DFT results

TiNb3Co7Cu [Cm] by HSE06 hybrid DFT → DOS within ~0.4 eV of EF 0.739 states/eV per atom
ZnAl2SiAs4 [I-42m] by rVV10 → formation energy from the elements -0.33 eV per atom
FeBi2O6 [P4_2/mnm], Si_{Bi}, 1 in every 8 substituted by r2SCAN meta-GGA → a-axis lattice constant 4.860 Å, unit-cell parameter c 9.625 Å, average distance from the dopant site to its 6 nearest neighbors 1.923 Å, volumetric strain based on volume per atom -3.146 %
NbAu4Ag [P4/mmm] by MACE-MPA-0 (machine-learned potential) → formation energy from the elements -0.09 eV per atom
La2SnI2 [P-3m1] by PET-OMat-S+D3(BJ) (machine-learned potential) → elastic stiffness constant C44 9.87 GPa, ν_VRH 0.294
CaSnO3 (calcium metastannate), thin film exposing the (110) face, thickness ≈ 12 Å, indices referred to the ordered cell, Ba substituted for the outermost Ca by DFT (PBEsol) (remark: doubtful: the cells may differ in a second way, such as a distortion that only some of them made, so their differences needn't come from the stated change) → electron affinity χ 2.49 eV
HfFeRhAl (110) surface [F-43m], 6.5 Å thick film by r2SCAN meta-GGA (remark: doubtful) → vacuum work function 4.46 eV
beta-B3Si by HSE06 hybrid DFT (remark: doubtful: it includes the strain energy of another functional's geometry) → formation energy from the elements -0.04 eV per atom
Mg2RuGa (10-10) surface [P6_3/mmc], 3.7 Å thick film by PET-OMAD-S (machine-learned potential) → surface energy γ 1.32 J m⁻²
BaFe2H6, thin film exposing the (10-11) face, thickness ≈ 9 Å, indices referred to the ordered cell, F substituted for the outermost H by HSE06 hybrid DFT → DOS within ~0.2 eV of EF 0.018 states/eV per atom, maximum local spin moment 3.207 μ_B
Ta3W2Mo (100) surface [P2/m], 11.2 Å thick film by optB88-vdW (remark: doubtful: it includes the strain energy of another functional's geometry) → surface energy γ 3.41 J m⁻²
full-Heusler Co2FeAl by MVS → DOS within ~0.4 eV of EF 0.493 states/eV per atom, spin polarisation near the Fermi level -30.47 %, maximum local spin moment 2.983 μ_B; vs experimental value: CoFe0.5Al0.5 (Pm-3m): ordered moment 2.68 μB (film, 10 nm, for Fe, 300 K, XMCD sum rules)
YFe4Ni8 [C2/m], neutral O_{i}, 26 atoms per supercell by r²SCAN+rVV10 → DOS within ~0.4 eV of EF 0.705 states/eV per atom, spin polarisation near the Fermi level -57.13 %, total magnetic moment per cell 33.17 μ_B, maximum local spin moment 2.937 μ_B
Zr4NO [I4_1md] by r2SCAN meta-GGA → DOS within ~0.4 eV of EF 0.441 states/eV per atom
WC-type molybdenum mononitride, Br_{N}, x_Br = 5.56% by BEEF-vdW → DOS within ~0.4 eV of EF 0.585 states/eV per atom
Ba2Ag2Sn [C2/c], (010) surface, 12.6 Å film by BLYP+D3 → vacuum work function 1.40 eV